Computed values

hybrid DFT (HSE06) gives lithium lanthanum cadmium arsenide (LiLaCdAs2) (space group No. 164) a calculated band gap of 1.09 eV. hybrid DFT (HSE06) predicts that NiTa2S5 (space group Cmcm) has a calculated band gap of 0.43 eV. Experimentally, it has a band gap of 0.3 eV (single crystal, 15 K, electronic Raman scattering). DFT (r2SCAN) gives LiGaB2O5 (space group No. 1) a calculated band gap of 5.02 eV. hybrid DFT (HSE06) gives thallium cadmium fluoride (TlCdF3) (space group No. 156) a calculated band gap of 3.22 eV. r2SCAN+U predicts that LiCrVO4F (space group No. 2) has a calculated band gap of 2.27 eV. DFT (r2SCAN) predicts that Cs2Ti2Si2O9 (space group No. 164) has a calculated band gap of 4.92 eV. hybrid DFT (HSE06) gives sodium yttrium copper selenide (Na3YCu2Se4) (space group No. 11) a calculated band gap of 1.86 eV. r2SCAN+rVV10 gives K2Be2GeSe (space group No. 44) a calculated band gap of 0.49 eV. hybrid DFT (HSE06) predicts that rubidium indium telluride (RbInTe2) (space group No. 140) has a calculated band gap of 1.84 eV. hybrid DFT (HSE06) predicts that cesium protactinium fluoride (CsPaF6) (space group No. 163) has a calculated band gap of 6.81 eV. hybrid DFT (HSE06) gives Ca3Br2F4 (space group No. 139) a calculated band gap of 6.31 eV. GW (G0W0@r2SCAN) predicts that barium gallium niobium oxide (Ba2GaNbO6) (space group No. 225) has a calculated band gap of 5.10 eV. hybrid DFT (HSE06) predicts that Cd2ZnAsI3 (space group Amm2) has a calculated band gap of 2.04 eV. hybrid DFT (HSE06) predicts that cesium thorium bromide (Cs2ThBr6) (space group No. 164) has a calculated band gap of 5.26 eV. hybrid DFT (HSE06) predicts that In3SeBr7 (space group No. 156) has a calculated band gap of 3.09 eV. DFT (r2SCAN) predicts that intermetallic CoNi (space group No. 194) has a calculated band gap of 0.00 eV.